Simulation summary

compound; space group; system; functional; remark; ω_max(Γ) [cm-1]; expt.
orthorhombic ordered Sc0.5Ga0.5N; Pmmn; -; r2SCAN; without LO-TO splitting; 653; -
tetragonal Zr2CuAs4; P-4m2; ε_biax = -1.5% in the (001) plane; MACE-MPA-0 (machine-learned potential); without LO-TO splitting; 222; -
rock-salt InSe; Fm-3m; +2.25% biaxial strain in the (001) plane; PBEsol+SOC; "doubtful: the k-mesh, or the interpolation on it, may be too coarse; without LO-TO splitting"; 129; unstrained InSe (gamma (layered), R3m): highest zone-centre phonon 227 cm⁻¹ (Raman)
trigonal Cs2SrMnBr6; P-3m1; -; PBEsol; without LO-TO splitting; 199; -
orthorhombic Sn3Ge2Si; Imm2; -; GFN1-xTB (tight binding); without LO-TO splitting; 380; -
tetragonal ZrTaFe2; P4/mmm; -; SevenNet-0 (machine-learned potential); without LO-TO splitting; 186; -
hexagonal AlSb; P6_3/mmc; -; r2SCAN; without LO-TO splitting; 297; AlSb (F-43m): highest zone-centre phonon 319 cm⁻¹ (infrared reststrahlen reflectivity)
orthorhombic ordered Cd0.75Zn0.25Te; Amm2; +1.5% uniaxial deformation along [100]; bond-order (force field); without LO-TO splitting; 222; -
CoRh3Sn8; P422; -; r2SCAN; without LO-TO splitting; 233; -
tetragonal VPt; P4/mmm; -2% uniaxial deformation along [001]; PBEsol; without LO-TO splitting; 244; -
cubic CoPdAs; F-43m; -; r2SCAN; "doubtful: a missing or small moment may come from starting with too little spin, or none; without LO-TO splitting"; 235; -
cubic Co3Al; Fm-3m; -; r2SCAN; without LO-TO splitting; 360; -
cubic RhSn2; Fm-3m; ε_biax = -1% in the (001) plane; N12; without LO-TO splitting; 169; -
tetragonal BaNi2P2; I4/mmm; ε_biax = +3.6% in the (001) plane; CHGNet 0.3.0 (machine-learned potential); without LO-TO splitting; 223; -
monoclinic Cs2KInBr4; P2/m; at 6 GPa; PBEsol; without LO-TO splitting; 187; -
tetragonal CaMgIn; P4/nmm; -; HSE06; without LO-TO splitting; 229; -
Sc2O2S; P-3m1; -1.5% uniaxial strain along [0001]; PBEsol; without LO-TO splitting; 509; -
RuRhP; F-43m; -; BLYP; without LO-TO splitting; 298; -
trigonal Mg6Cu2Pd; P-3m1; -; PBEsol; without LO-TO splitting; 313; -
ZrWGe2Si2; P4mm; -; PET-OMAD-S (machine-learned potential); without LO-TO splitting; 348; -
trigonal Sn2Ge7Si3; P3m1; +3% [1-100]/[11-20] shear strain; r2SCAN; without LO-TO splitting; 450; -
chalcopyrite CuGaS2; -; ε_biax = -0.75% in the (001) plane; HSE06; without LO-TO splitting; 367; unstrained CuGaS2 (chalcopyrite, I-42d): highest zone-centre phonon 372 cm⁻¹ (Raman spectroscopy)
NaBaTeF; P4/nmm; -; PBEsol; without LO-TO splitting; 261; -
rhombohedral NiGaF6; R-3; -; PBEsol; "doubtful; without LO-TO splitting"; 603; -
MoPt2-type VPt2; Immm; -; r2SCAN; without LO-TO splitting; 230; -
Hf2SiC; P63/mmc; -; HSE06; without LO-TO splitting; 599; -
orthorhombic BaCu3O4; Cmmm; +3% uniaxial deformation along [001]; CHGNet 0.3.0 (machine-learned potential); without LO-TO splitting; 505; -
rhombohedral CoNiGe4; R-3m; -; PBEsol; without LO-TO splitting; 245; -
Zr6WPt; I4/mmm; -; HSE06; without LO-TO splitting; 211; -
tetragonal MgTi2Rh3; P4/mmm; -; HSE06; without LO-TO splitting; 332; -
MoP; P-6m2; -; MACE-MPA-0 (machine-learned potential); without LO-TO splitting; 229; highest zone-centre phonon 409 cm⁻¹ (single crystal, Raman at room temperature)
rhombohedral GaAl2BP4; R3m; ε_biax = +1.2% in the (0001) plane; r2SCAN; without LO-TO splitting; 725; -